Simulation summary

NiSb2 (Pnnm), (001) surface plane, film thickness 5.8 Å | LDA | surface energy γ 1.3 J m-2
Zr4CN3 (Pm-3m) | LDA (remark: doubtful) | N(E) within ~0.4 eV of E_F 0.297 states/eV per atom
Al5Ni3 (P4/mmm), V_Ni^0 (site 3 of 3), supercell size: 32 atoms, chemical potential limit: Al-rich | optB88-vdW (remark: doubtful: it includes the strain energy of another functional's geometry) | formation energy -0.4 eV
Ge2SSe (P2_1/m) | PBE0@PBE | theoretical energy band gap 2.0 eV; vs observed: Ge2SSe (alloy, Pnma): band gap = 1.38 eV (polarised absorption and photoreflectance)
Al4N2SbP (Pm), P_Sb^0, 32-site supercell | PBE | mean radial shift ⟨Δr⟩ of the defect's first neighbours (negative if inward) -0.220 Å | maximum change in position of a host atom 0.273 Å
TiZrO4 (P2_1) | r2SCAN | volume per atom 11 Å³ per atom
rock-salt YS (Fm-3m), (001) surface plane, film thickness 16.4 Å | LDA | WF 2.7 eV
SnSiO4 (Cmmm), (010) surface plane, film thickness 6.5 Å | HSE06@PBE | theoretical minimum direct energy gap 3.249 eV
BaHCl, (100) surface slab, ≈9 Å thick, Ba → Sr substitution at the outermost Ba sites | PBEsol | z_max − z_min of the atomic positions 6.503 Å | shortest interatomic distance between a substituted site and the remainder of the film 2.357 Å
CsRbIn2Br3F3 (R3m) | PBEsol (remark: doubtful: the cell and its end members may not have kept one structure) | ΔH_mix relative to Cs2In2Br3F3 (R3m) and Rb2In2Br3F3 (R3m) 3.591 meV per atom
WSeTe, neutral Te vacancy in a sheet, 36-atom cell | r2SCAN (remark: doubtful) | E_vac − E_CBM 4.3 eV
SnSi3 (P3m1) | GFN1-xTB (tight binding) | volume per atom 24 Å³ per atom